We ran SevenNet-0 (machine-learned potential) on Ge6STe5 (P1, No. 1) and found that its G_VRH is 12.23 GPa, its VRH-averaged elastic modulus E is 30.71 GPa, its Poisson's ratio (Voigt–Reuss–Hill average) is 0.256, its aggregate compressional wave velocity V_P is 2.614 km s⁻¹, its transverse acoustic velocity v_T in polycrystalline form is 1.498 km s⁻¹ and its Debye characteristic temperature from elastic data is 163.0 K.

We ran rigid-ion Morse (force field) on BaO6SrZr2 (Fm-3m, No. 225) and found that its G_VRH is 102.8 GPa, its VRH-averaged elastic modulus E is 259.2 GPa, its single-crystal elastic constant C11 is 387.6 GPa, its single-crystal elastic constant C12 is 77.61 GPa, its single-crystal elastic constant C44 is 77.60 GPa and its Poisson's ratio (Voigt–Reuss–Hill average) is 0.261.

We ran PET-OMAD-S (machine-learned potential) on ordered TaSi1.5Ge0.5 (Amm2, No. 38) and found that its G_VRH is 105.5 GPa, its VRH-averaged elastic modulus E is 261.7 GPa, its Poisson's ratio (Voigt–Reuss–Hill average) is 0.240, its aggregate compressional wave velocity V_P is 5.637 km s⁻¹, its transverse acoustic velocity v_T in polycrystalline form is 3.296 km s⁻¹ and its Debye characteristic temperature from elastic data is 443.4 K.

We ran r²SCAN on C3Si (P-4m2) and found that its G_VRH is 278.4 GPa, its VRH-averaged elastic modulus E is 631.9 GPa, its single-crystal elastic constant C11 is 666.6 GPa, its single-crystal elastic constant C12 is 19.16 GPa and its single-crystal elastic constant C13 is 134.5 GPa.

We ran MACE-MPA-0 (machine-learned potential) on ordered Sn0.1Si0.9 (R3m, No. 160) and found that its G_VRH is 39.53 GPa, its VRH-averaged elastic modulus E is 101.7 GPa, its single-crystal elastic constant C11 is 137.9 GPa, its single-crystal elastic constant C12 is 50.55 GPa, its single-crystal elastic constant C13 is 44.72 GPa and its single-crystal elastic constant C33 is 159.6 GPa.

We ran GGA-PBE on ordered GaAs0.5Sb0.5 (P-4m2, No. 115) (cell parameters taken from In2AsSb) (remark: doubtful) and found that its G_VRH is 21.11 GPa, its VRH-averaged elastic modulus E is 43.49 GPa, its single-crystal elastic constant C11 is 44.75 GPa, its single-crystal elastic constant C12 is -3.92 GPa, its single-crystal elastic constant C13 is 4.85 GPa and its single-crystal elastic constant C33 is 37.70 GPa.

When Co4Fe2InSb (R-3m, No. 166) is calculated with GGA-PBE, the G_VRH is 56.63 GPa, the VRH-averaged elastic modulus E is 151.6 GPa, the single-crystal elastic constant C11 is 250.2 GPa, the single-crystal elastic constant C12 is 116.3 GPa, the single-crystal elastic constant C13 is 98.53 GPa and the single-crystal elastic constant C33 is 276.1 GPa.

When Ni2Pd (Immm, No. 71) is calculated with MEAM (force field), the G_VRH is 69.74 GPa, the VRH-averaged elastic modulus E is 186.2 GPa, the Poisson's ratio (Voigt–Reuss–Hill average) is 0.335, the aggregate compressional wave velocity V_P is 5.305 km s⁻¹, the transverse acoustic velocity v_T in polycrystalline form is 2.645 km s⁻¹ and the Debye characteristic temperature from elastic data is 381.4 K.

We ran MACE-MPA-0 (machine-learned potential) on W3Zr4MoSi8 (Pm) and found that its G_VRH is 78.53 GPa, its VRH-averaged elastic modulus E is 205.6 GPa, its Poisson's ratio (Voigt–Reuss–Hill average) is 0.309, its aggregate compressional wave velocity V_P is 5.942 km s⁻¹, its transverse acoustic velocity v_T in polycrystalline form is 3.123 km s⁻¹ and its Debye characteristic temperature from elastic data is 413.1 K.

When S3SeSnTi (P3m1, No. 156) is calculated with LDA, the G_VRH is 27.42 GPa, the VRH-averaged elastic modulus E is 67.76 GPa, the single-crystal elastic constant C11 is 146.0 GPa, the single-crystal elastic constant C12 is 35.68 GPa, the single-crystal elastic constant C13 is 17.12 GPa and the single-crystal elastic constant C33 is 37.79 GPa.

As measured, GaSb (F-43m) has a shear modulus of 34.2 GPa (isotropic average of measured elastic constants), a Young's modulus of 76 GPa (sphalerite), a C11 of 88.4 GPa (cubic, single crystal), a C12 of 40.37 GPa (zincblende, single crystal, 298 K), a C44 of 43.24 GPa (single crystal, 293 K, ultrasonic) and a Poisson's ratio of 0.3 (sphalerite). We ran GGA-PBEsol on GaSb and found that its G_VRH is 30.51 GPa, its VRH-averaged elastic modulus E is 76.25 GPa, its single-crystal elastic constant C11 is 79.95 GPa, its single-crystal elastic constant C12 is 36.22 GPa, its single-crystal elastic constant C44 is 38.14 GPa and its Poisson's ratio (Voigt–Reuss–Hill average) is 0.250.

We ran MACE-MPA-0 (machine-learned potential) on B2NbSc (Pmc2_1, No. 26) and found that its G_VRH is 114.9 GPa, its VRH-averaged elastic modulus E is 279.7 GPa, its Poisson's ratio (Voigt–Reuss–Hill average) is 0.217, its aggregate compressional wave velocity V_P is 7.660 km s⁻¹, its transverse acoustic velocity v_T in polycrystalline form is 4.603 km s⁻¹ and its Debye characteristic temperature from elastic data is 658.2 K.

When Ga3Al3Bi2N4 (Cm) is calculated with PET-OMat-S (machine-learned potential), the G_VRH is 47.63 GPa, the VRH-averaged elastic modulus E is 121.4 GPa, the Poisson's ratio (Voigt–Reuss–Hill average) is 0.275, the aggregate compressional wave velocity V_P is 4.845 km s⁻¹, the transverse acoustic velocity v_T in polycrystalline form is 2.701 km s⁻¹ and the Debye characteristic temperature from elastic data is 353.9 K.

We ran SevenNet-0 (machine-learned potential) on AgAl2Cu (Cm, No. 8) and found that its G_VRH is 17.99 GPa, its VRH-averaged elastic modulus E is 51.19 GPa, its Poisson's ratio (Voigt–Reuss–Hill average) is 0.423, its aggregate compressional wave velocity V_P is 4.671 km s⁻¹, its transverse acoustic velocity v_T in polycrystalline form is 1.709 km s⁻¹ and its Debye characteristic temperature from elastic data is 233.3 K.

When C2Ge2Si3Ta (P3m1, No. 156) is calculated with PET-MAD-S 1.6 (machine-learned potential), the G_VRH is 53.76 GPa, the VRH-averaged elastic modulus E is 140.6 GPa, the single-crystal elastic constant C11 is 179.9 GPa, the single-crystal elastic constant C12 is 68.12 GPa, the single-crystal elastic constant C13 is 90.12 GPa and the single-crystal elastic constant C33 is 268.7 GPa.

We ran GGA-PBEsol on InAlAsSb (P3m1) and found that its G_VRH is 26.26 GPa, its VRH-averaged elastic modulus E is 67.83 GPa, its single-crystal elastic constant C11 is 92.61 GPa, its single-crystal elastic constant C12 is 39.45 GPa, its single-crystal elastic constant C13 is 28.28 GPa and its single-crystal elastic constant C33 is 111.2 GPa.

We ran PET-MAD-S 1.6 (machine-learned potential) on O4TiW (Pmn2_1, No. 31) and found that its G_VRH is 114.7 GPa and its VRH-averaged elastic modulus E is 295.2 GPa.

We ran PET-OMAD-S (machine-learned potential) on HfMoSi4Ti2 (Pmm2, No. 25) (remark: doubtful: it relaxed to a cell whose proportions differ from the given one's by over 8%) and found that its G_VRH is 51.93 GPa, its VRH-averaged elastic modulus E is 139.2 GPa, its Poisson's ratio (Voigt–Reuss–Hill average) is 0.341, its aggregate compressional wave velocity V_P is 5.711 km s⁻¹, its transverse acoustic velocity v_T in polycrystalline form is 2.807 km s⁻¹ and its Debye characteristic temperature from elastic data is 378.9 K.

When zincblende Si0.5Ge0.5 is calculated with GFN1-xTB (tight binding), the G_VRH is 38.92 GPa, the VRH-averaged elastic modulus E is 99.78 GPa, the single-crystal elastic constant C11 is 114.1 GPa, the single-crystal elastic constant C12 is 57.39 GPa and the single-crystal elastic constant C44 is 48.09 GPa.

We ran PET-OMat-S (machine-learned potential) on Mn2CdZn (P4/mmm) and found that its G_VRH is 42.76 GPa, its VRH-averaged elastic modulus E is 108.6 GPa, its single-crystal elastic constant C11 is 124.2 GPa, its single-crystal elastic constant C12 is 35.56 GPa, its single-crystal elastic constant C13 is 71.77 GPa and its single-crystal elastic constant C33 is 107.8 GPa.

When NaMnVF6 (P42nm) is calculated with MACE-MPA-0 (machine-learned potential), the G_VRH is 27.52 GPa, the VRH-averaged elastic modulus E is 72.60 GPa, the single-crystal elastic constant C11 is 85.21 GPa, the single-crystal elastic constant C12 is 57.43 GPa, the single-crystal elastic constant C13 is 47.73 GPa and the single-crystal elastic constant C33 is 132.1 GPa.

When LuNbSi2 (Pmc2_1, No. 26) is calculated with PET-OMAD-S (machine-learned potential), the G_VRH is 84.70 GPa and the VRH-averaged elastic modulus E is 210.8 GPa.

We ran PET-OMat-S (machine-learned potential) on Al3CuIr (P3m1, No. 156) and found that its G_VRH is 72.97 GPa, its VRH-averaged elastic modulus E is 184.7 GPa, its single-crystal elastic constant C11 is 224.2 GPa, its single-crystal elastic constant C12 is 93.30 GPa, its single-crystal elastic constant C13 is 66.72 GPa and its single-crystal elastic constant C33 is 284.1 GPa.

In experiments on Si (Fd-3m), the shear modulus is 66.2 GPa and the Young's modulus is 162 GPa. When 2H-Si is calculated with GGA-PBE, the G_VRH is 61.78 GPa, the VRH-averaged elastic modulus E is 150.5 GPa, the single-crystal elastic constant C11 is 181.8 GPa, the single-crystal elastic constant C12 is 48.94 GPa and the single-crystal elastic constant C13 is 33.34 GPa.